Simulation summary

Calculations on orthorhombic LiInBr4 (space group Cmmm) with SevenNet-0+D3(BJ) (machine-learned potential) yield a volume per atom of 28 Å^3/atom.

With LDA (VWN), we obtain for rhombohedral lithium gallate (LiGaO2) (space group R-3m) (cell parameters taken from LiInO2) a calculated electronic band gap of 2.1 eV. As measured, unstrained LiGaO2 (Pna21) has a band gap of 5.6 eV (powder, optical band gap).